{"formula": "pyrite-type SiN₂", "measured": "bulk modulus 354 GPa", "xc": "r2SCAN", "bulk modulus [GPa]": 351}
{"formula": "monoclinic Sc₂HfAu₃", "sg": "P2₁/m", "xc": "r2SCAN", "bulk modulus [GPa]": 122}
{"formula": "orthorhombic Ta₃Mo₅C₄N₄", "sg": "Pmm2", "xc": "r2SCAN", "bulk modulus [GPa]": 363}
{"formula": "triclinic Al₇O₃(PO₄)₅", "sg": "P1", "xc": "r2SCAN", "bulk modulus [GPa]": 32}
{"formula": "trigonal CaSn₅", "sg": "P-3m1", "xc": "r2SCAN", "bulk modulus [GPa]": 48}
{"formula": "cubic YPd₃O₄", "sg": "Pm-3n", "xc": "PBEsol", "bulk modulus [GPa]": 198}
{"formula": "Zr2CH2", "sg": "P-3m1", "xc": "r2SCAN", "bulk modulus [GPa]": 176}
{"formula": "BaPrCuS3", "sg": "Cmcm", "xc": "r2SCAN+rVV10", "bulk modulus [GPa]": 56}
{"formula": "tetragonal La₄Se₄I", "sg": "I4/m", "xc": "r2SCAN+rVV10", "bulk modulus [GPa]": 51}
{"formula": "orthorhombic Mo₂FeAl₄B₂", "sg": "Pmmn", "xc": "r2SCAN", "bulk modulus [GPa]": 184}
{"formula": "ScBe2", "sg": "P6/mmm", "xc": "r2SCAN", "bulk modulus [GPa]": 92}
{"formula": "tetragonal YGe₂", "sg": "I4₁/amd", "xc": "PBEsol", "bulk modulus [GPa]": 78}